Simulation summary

## Sn2ZrTiO6 (Amm2, #38)
r2SCAN results
longest distance from Sn to its first shell of neighbours: 2.560 Å

## WMoSe2Te2 (P3m1, #156), external pressure of 1.5 GPa
LDA results
volume: 20.8 Å³ per atom

## Sn4Si4C5Ge3 (P3m1, #156), (0001) biaxial strain, ε = -2.4%
LDA results
density of states within about 0.4 eV of the Fermi level: 0.168 states/eV per atom

## ScGe2SbTe5 (P3m1, #156)
rev-vdW-DF2 results
calculated band gap: 0.39 eV

## GaAlNP (P3m1), -2.4% uniaxial strain along [11-20]
LDA results
energy relative to the unstrained cell: 3.745 meV/atom
uniaxial stress, positive in tension: -3.512 GPa

## CaLaTa2O6 (Fm-3m, #225)
optB88-vdW results
calculated band gap: 0.00 eV

## BiSb3Te6, 2D sheet, in-plane strain: +0.5%, biaxial
HSE06 results
electron affinity: 4.23 eV

## ScIn3O6 (R3, #146)
PBE0 results
calculated band gap: 4.43 eV

## CrAsO4 (I-4)
PBE results
remark: without LO-TO splitting
highest zone-center phonon: 781 cm⁻¹

## calcite-type aluminum orthoborate, (0001) biaxial strain, ε = +3%
PBEsol results
energy relative to the unstrained cell: 24.20 meV/atom
mean in-plane stress, positive in tension: 16.03 GPa

## BiRuLa2O6 (R3), at 2.5 GPa
HSE06 results
largest spin moment on one atom: 0.825 μB

## NiCu2Al3 (P4/mmm, #123)
PET-OMat-S (machine-learned potential) results
elastic constant C44: 87.26 GPa
Poisson's ratio (Hill average): 0.358

## ZrTiSe4 (P-3m1, #164)
PET-MAD-S 1.6 (machine-learned potential) results
remark: doubtful: it includes the strain energy of another functional's geometry
formation energy: -1.40 eV per atom

## TiVSi2 (Pmmm, #47)
PBEsol results
density: 4.817 g/cm³
mean distance to the nearest neighbour: 2.535 Å
lattice constant a: 3.406 Å
lattice constant b: 3.756 Å
lattice constant c: 4.176 Å
mean distance from the V site to its 12 nearest neighbours: 2.679 Å

## cubic spinel cadmium indate
r2SCAN+D4 results
electron effective mass: 0.19 electron masses

## Pt2GaSb (Pmn21, #31), (001) biaxial strain, ε = -1.2%
WC results
volume: 17.9 Å³ per atom

## LiCu2Zn (P4/mmm)
LDA results
density of states within about 0.2 eV of the Fermi level: 0.273 states/eV per atom
mean Fermi velocity: 10.28 10⁵ m/s

## WTeMo2O12 (Imm2, #44)
LDA results
volume: 13.4 Å³ per atom

## Al3V3N8 (P-6, #174), applied [1-100]–[0001] shear of +2.25%
AM05 results
calculated band gap: 0.00 eV

## Ge2HfTiO6 (P4/mmm, #123)
PBEsol results
electron effective mass: 0.25 electron masses

## Au3Cu3Sn5In (P3m1)
MACE-MPA-0 (machine-learned potential) results
bulk modulus: 69 GPa

## PtSeTe (P3m1, #156), (10-10) biaxial strain, ε = -1.2%
rev-vdW-DF2 results
calculated band gap: 0.00 eV

## Mg2SSe (P-4m2, #115), ε_[110] = +0.5%, uniaxial
PBEsol results
volume: 24.3 Å³ per atom

## ScN (scandium nitride) (P63mc, #186), constrained to the GaN lattice
r2SCAN+rVV10 results
calculated band gap: 3.17 eV
experiment: unstrained ScN (Fm-3m): band gap = 0.9 eV

## GaVCGe (P3m1, #156), external pressure of 1.5 GPa
LDA results
remark: doubtful
magnetic moment: 0.17 μB per atom

## Cs4HFBr2 (Cmmm)
SevenNet-0 (machine-learned potential) results
volume: 40.1 Å³ per atom

## marshite (copper iodide)
PBE+U results
volume: 28.8 Å³ per atom
experiment: volume = 27.74 Å³/atom (diffraction)

## Mo2CSi (R-3m)
r2SCAN results
volume: 12.9 Å³ per atom

## BiF5 (bismuth pentafluoride) (P63/mmc, #194)
r2SCAN+D3(BJ) results
remark: doubtful
lattice constant a: 5.949 Å

## Sn2Pb3Si3 (P3m1, #156), external pressure of 2 GPa
optB86b-vdW results
density of states within about 0.2 eV of the Fermi level: 0.309 states/eV per atom

## Cu4InGa3O8 (P-3m1), -1% biaxial strain in the (10-10) plane
PBEsol results
electron effective mass: 0.55 electron masses

## NaLiBi2O6 (R3, #146), constrained to the NaLiNb2O6 lattice
PBE results
remark: without LO-TO splitting
highest zone-center phonon: 661 cm⁻¹